Calculated properties

| crystal | symmetry | system | theory | remark | result | experiment |
|---|---|---|---|---|---|---|
| orthorhombic Fe₅Al₆ | #71 | -1% biaxial strain in the (010) plane | PBEsol+DMFT | - | long-time d-shell moment in the paramagnet (maximum over sites) 1.652 μB; maximum instantaneous local moment of a d shell 2.146 μB | - |
| trigonal MgZn₃S₃Te | #156 | - | PET-MAD-S 1.6+D3(BJ) (machine-learned potential) | without LO-TO splitting | top zone-centre optical mode 393 cm-1 | - |
| tetragonal ScTiAg₄ | #123 | on the lattice of ScTiCu4 | r2SCAN | - | magnetic moment 0.10 μB per atom | - |
| L12 SnNi₃ | #221 | - | PBEsol | - | bulk modulus 189 GPa | - |
| orthorhombic Ga₄AlAsP₄ | #44 | - | r2SCAN | doubtful | electron effective mass m* 0.33 m_0 | - |
| triclinic CuMnGaS₃ | #1 | spins parallel | TPSSh | - | calculated VBM–CBM gap 1.33 eV | - |
| CO2 | Cmce | at 0.5 GPa | optB86b-vdW | - | frequency of the lowest Γ-point optical mode (negative values denote imaginary frequencies) 69.34 cm-1 | - |
| Li2SnGeTe4 | Cm | - | r2SCAN | doubtful: it relaxed to a cell whose proportions differ from the given one's by over 8% | average volume per atom 31.9 Å3/atom | - |
| tetragonal Mg₂NaAlTe₄ | #121 | - | r2SCAN | - | ΔH_f -0.93 eV per atom | - |
| cubic AlN | #216 | at 6 GPa | HSE06 | - | calculated E_g^dir 5.860 eV | AlN (F-43m): smallest direct gap = 5.93 eV (film, spectroscopic ellipsometry) |
| monoclinic Pt₂GaSi | #11 | - | LDA | - | density of states within about 0.2 eV of the Fermi energy 0.230 states/eV per atom | - |
| monoclinic C₈H₂Cl₄O₄ | #12 | at 3 GPa | r²SCAN+D3(BJ) | - | average volume per atom 12.3 Å3/atom | - |